| crystal | symmetry | case | measured | theory | mean atomic volume [Å³/atom] |
|---|---|---|---|---|---|
| tetragonal MgPtPd2 | P4/mmm, tetragonal | +1% biaxial strain in the (001) plane | - | HSE06 | 15 |
| NbRh | P2/m | at 12 GPa | NbRh (P4/mmm) at ambient pressure: volume = 15.38 Å³/atom (diffraction) | r2SCAN | 15 |
| tetragonal HfTiN2S | I4mm, tetragonal | - | - | PBEsol | 18 |
| BaPt2As | I-42d | at 0.5 GPa | - | HSE06 | 27 |
| tetragonal Sr2RuAgN | P4/mmm, tetragonal | - | - | r2SCAN+SOC | 22 |
| BaPdNiAl | R3m | - | - | PBEsol | 22 |
| rock-salt PbTe | Fm-3m, cubic | +1.2% uniaxial strain along [111] | unstrained PbTe (Fm-3m): volume = 33.73 Å³/atom (diffraction) | SevenNet-0 (machine-learned potential) | 36 |
| tetragonal CdZnSnSe4 | I-4, tetragonal | +1% biaxial strain in the (001) plane | - | PET-MAD-S 1.6 (machine-learned potential) | 28 |
| tetragonal Zn2SSe | P-4m2, tetragonal | +2.4% biaxial strain in the (001) plane | - | LDA | 20 |
| rhombohedral KNaLiSb | R3m, rhombohedral | - | - | PET-OMat-S (machine-learned potential) | 33 |
| trigonal AlB2P3 | P3m1, trigonal | at 12 GPa | - | PET-OMAD-S (machine-learned potential) | 13 |
| tetragonal MgHf2Sn | P4/mmm, tetragonal | - | - | PBEsol | 21 |
| orthorhombic ZrTiSi | Fmmm, orthorhombic | - | - | r2SCAN | 17 |
| MgLaIrGe2 | I-4m2 | - | - | r2SCAN | 20 |
| MoSeTe | R3m | -3% biaxial strain in the (0001) plane | - | rev-vdW-DF2 | 22 |
| Ti2WAl3 | P2/m | - | - | r2SCAN | 16 |